Simulation summary

formula	space group	case	theory	remark	top zone-centre optical mode [cm⁻¹]	measured
Sb2Te3	#166	-	PBEsol+D3(BJ)	without LO-TO splitting	175	highest zone-centre phonon 165 cm⁻¹ (rhombohedral, Raman spectroscopy)
KNbO3	Pm-3m	+0.75% biaxial strain in the (001) plane	PET-OMAD-S (machine-learned potential)	without LO-TO splitting	472	unstrained KNbO3 (cubic, Pm-3m): highest zone-centre phonon 826 cm⁻¹ (710 K, LO3 mode, IR reflectance)